At the WC level, Au1 Cu3 Zn4 [P4/mmm] (remark: doubtful: it includes the strain energy of another functional's geometry) shows a ΔHf of -0.18 eV atom⁻¹.

According to PBEsol, scheelite-type PbWO4 [I41/a] (started as C2/c) has a theoretical min. direct gap of 3.281 eV. In experiments on PbWO4 (I41/a), the optical gap is 4.2 eV (room-temperature reflectance maximum).

At the HSE06 level, V1 Zr1 [P4/nmm] shows a ΔHf of 0.09 eV atom⁻¹.

According to PET-OMat-S (machine-learned potential), B4 Nb1 [Immm] has a softest optical mode frequency at q = 0 (negative if unstable) of 338.7 cm-1.

According to PET-OMAD-S+D3(BJ) (machine-learned potential), Cd1 K1 Sb1 [P6_3/mmc] has a mean atomic volume of 31.3 Å³ per atom.

According to PET-OMat-S (machine-learned potential), Cd2 S1 Se1 [P-4m2] (1 + 1 superlattice) has a Tr(κL)/3 at 300 K of 11.20 W/m-K, a lattice thermal conductivity κ⊥ (normal to c) at 300 K of 11.28 W/m-K, a lattice contribution to the c-axis thermal conductivity at 300 K of 11.02 W/m-K and a κl,avg (300 K, no isotope scattering) of 11.56 W/m-K.

According to r2SCAN, Cd4 S3 Se1 Te2 Zn2 [C2] has a CBM effective mass of 0.12 m₀.

At the HSE06 level, Ba2HfZrO6 [Fm-3m] shows a theoretical band-gap energy of 4.92 eV.

At the PBEsol level, Be2CdZn2S5 [R3m] (+3% biaxial strain in the (11-20) plane, other dimensions held) shows a theoretical min. direct gap of 1.762 eV.

At the r²SCAN+D3(BJ) level, trigonal BaSi2 (at 0.5 GPa) shows a mean atomic volume of 25.0 Å³ per atom. Experiment gives BaSi2 (P-3m1) at ambient pressure a volume of 25.20 Å³/atom (diffraction).

At the HSE06 level, Al1 Co1 Nb1 Ni1 [F-43m] (+2% uniaxial strain along [111], other dimensions held) (remark: doubtful) shows a strain energy of 5.585 meV/atom and a σ (uniaxial, tension positive) of 6.426 GPa.

According to BLYP, BaMg3Se4 [Pm-3m] has a CBM effective mass of 0.11 m₀.

At the LDA level, Y3PdAg2 [P4/mmm] (remark: doubtful: it includes the strain energy of another functional's geometry) shows a ΔHf of -0.51 eV atom⁻¹.

At the HSE06 level, Ta2FeCoPt4 [Cmmm] shows a mean atomic volume of 14.8 Å³ per atom.

At the ωB97X level, N2 Si1 Zn1 [R3m] shows a theoretical band-gap energy of 7.30 eV.

According to optPBE-vdW, In2 Na2 Se1 Te3 [C2] has a bulk modulus B of 21 GPa.

At the PBEsol level, O5 Sr4 Zn1 [I4/mmm] shows an elastic tensor component C33 of 176.2 GPa, an elastic tensor component C44 of 50.62 GPa, a Voigt-Reuss-Hill Poisson ratio ν_VRH of 0.248, a longitudinal sound velocity vl (polycrystalline) of 5.595 km s⁻¹, a vt (polycrystal) of 3.237 km s⁻¹ and a Debye temperature from elastic constants of 427.9 K.

According to PBEsol, Br1 F2 I1 Pd1 Rb2 [Pm] (remark: doubtful) has a directionally averaged hole effective mass (harmonic mean) of 1.313 m₀.

At the r²SCAN+D3(BJ)-ATM level, Al3 As3 In1 P1 [Pmm2] (-3% uniaxial strain along [010], other dimensions held) shows a strain energy of 9.661 meV/atom and a σ (uniaxial, tension positive) of -4.532 GPa.

At the MACE-MPA-0 (machine-learned potential) level, La6 Mn1 N2 Zn1 [I4/mmm] (+2.4% biaxial strain in the (110) plane) (remark: without LO-TO splitting) shows an ω_max(Γ) of 247 cm-1.

According to r2SCAN, Y6MoO12 [R-3] (remark: without LO-TO splitting) has an ω_max(Γ) of 761 cm-1.

At the HSE06 level, Fr1 Lu1 Se2 [R-3m] shows a ΔHf of -1.83 eV atom⁻¹.

According to PET-OMAD-S (machine-learned potential), Cl4 Na2 Pb1 [Cmmm] (remark: without LO-TO splitting) has an ω_max(Γ) of 191 cm-1.

According to rev-vdW-DF2, K1 Si1 [P3m1] has an electronic DOS in a window of about ±0.2 eV centered on the Fermi energy of 0.368 states/eV per atom and a mean Fermi velocity ⟨vF⟩ of 3.532 10⁵ m/s.

At the PET-OMat-S (machine-learned potential) level, CsYIn2Br6 [R3] shows a softest optical mode frequency at q = 0 (negative if unstable) of 25.73 cm-1.

According to PBEsol, Co1 Pt1 W1 [Imm2] (-1% uniaxial strain along [010]) has an electronic DOS in a window of about ±0.2 eV centered on the Fermi energy of 0.771 states/eV per atom, a mean Fermi velocity ⟨vF⟩ of 3.982 10⁵ m/s, a strain energy of 0.891 meV/atom and a σ (uniaxial, tension positive) of -2.163 GPa.

At the AM05 level, Ga2AlNP2 [Imm2] shows a directionally averaged hole effective mass (harmonic mean) of 0.205 m₀.

At the BLYP level, β-SnTe (+1% uniaxial strain along [110]) shows a mean atomic volume of 36.1 Å³ per atom. Measurements on unstrained SnTe (Fm-3m) find a volume of 31.11 Å³/atom (diffraction).

At the r2SCAN level, Ge3 Si6 Sn1 [Imm2] (-1.5% biaxial strain in the (100) plane) shows a maximum distance from Ge to its first-shell neighbors of 2.564 Å and a strain perpendicular to the (100) plane of 0.753 %.

At the PBEsol level, Be2 Cd1 Se2 Te2 Zn1 [Pmm2] shows a ΔHf of -0.47 eV atom⁻¹.

According to r²SCAN+D3(BJ)+SOC, Ga5 In1 Se3 Te3 [Cm] (remark: doubtful: it includes the strain energy of another functional's geometry) has a ΔHf of -0.52 eV atom⁻¹.

At the PET-OMat-S (machine-learned potential) level, Ni5SiP [P4/mmm] shows an elastic tensor component C44 of 116.0 GPa, a Voigt-Reuss-Hill Poisson ratio ν_VRH of 0.306, a longitudinal sound velocity vl (polycrystalline) of 6.610 km s⁻¹, a vt (polycrystal) of 3.493 km s⁻¹ and a Debye temperature from elastic constants of 520.0 K.